compound, space group, case, method, remark, work function [eV], observed
gold, "Fm-3m, No. 225", "(1 1 1) surface plane, 9.4 Å film", PW91, -, 5.20, work function = 5.31 eV ((111) face)
ordered HfS0.5SeTe0.5, "Pm, No. 6", "two-dimensional crystal, 2 layers", LDA, -, 5.18, -
CoSn2, -, "(101) film, about 8 Å thick, with Si for the outermost Sn", r2SCAN, -, 4.64, -
AlCu, "C2/m, No. 12", "(1 0 0) surface plane, 11.3 Å film", PBEsol, -, 4.67, -
NiCuAl2, "P4/mmm, No. 123", "(1 1 0) surface plane, 8.3 Å film", PBE, -, 4.70, -
ordered Hf0.5Zr0.5N, "P-6m2, No. 187", "(11-20) surface plane, 6.3 Å film", PBEsol, -, 3.88, -
ordered Ta0.5Nb0.5N, "Imm2, No. 44", "(1 0 0) surface plane, 8.7 Å film", PBEsol, -, 4.84, -
ordered Zr0.5Ti0.5Si, "P2_1/m, No. 11", "(0 1 0) surface plane, 7.4 Å film", BLYP, -, 3.11, -
Ti3CoPd2Ge3, "Amm2, No. 38", "(0 1 0) surface plane, 22.9 Å film", r2SCAN, -, 3.87, -
CuAl2-type chromium diantimonide, -, "(1 0 1) surface plane, 8.5 Å film", PBEsol, -, 4.37, -
NiSi, -, "(001) film, about 8 Å thick, with Ti for the outermost Ni", PBEsol, -, 3.83, -
HfFeSi, "Pnma, No. 62", "(0 1 0) surface plane, 7.9 Å film", PBEsol, doubtful, 4.49, -
PdSeS, "Pca2_1, No. 29", "(1 0 0) surface plane, 8.7 Å film", PBEsol, -, 4.74, -
anti-CdI2-type dititanium oxide, "P-3m1, No. 164", "(10-10) surface plane, 12.8 Å film", PBEsol, -, 3.69, -
ThN, -, "(001) film, about 13 Å thick, with Hf for the outermost Th", LDA, doubtful, 3.13, -
β-manganese dioxide, -, "(1 0 0) surface plane, 11.1 Å film", PBE, not the ground state, 6.87, "MnO2 (β, P42/mnm): work function = 5.38 eV (pyrolytic, n-type, high vacuum after heat treatment)"
MoFeGa, I4mm, "(100) surface, 5.7 Å film", revPBE, doubtful, 3.83, -
AgAl, "I4_1/amd, No. 141", "(0 0 1) surface plane, 12.5 Å film", WC, -, 4.55, -
HfSnSe4, "P2/m, No. 10", "two-dimensional crystal, 2 layers", PBE+D3(BJ), -, 5.80, -
α-Bi2Pd, C2/m, "(001) surface, 22.4 Å film", PBE, -, 4.11, -
RuNiSi2, "Pmn2_1, No. 31", "(1 0 0) surface plane, 6.0 Å film", r2SCAN+rVV10, -, 4.80, -
Si2CGe, "Pmn2_1, No. 31", "(1 0 0) surface plane, 4.9 Å film", PBE, -, 5.12, -
Fe2Co3, I4/mmm, "(001) surface, 7.1 Å film", PBE, -, 4.03, -
SnSSe, -, "Cl-for-S substitution (Cl_S) in a sheet, 8.33% Cl", PBEsol, "doubtful: the k-mesh, or the interpolation on it, may be too coarse", 5.41, -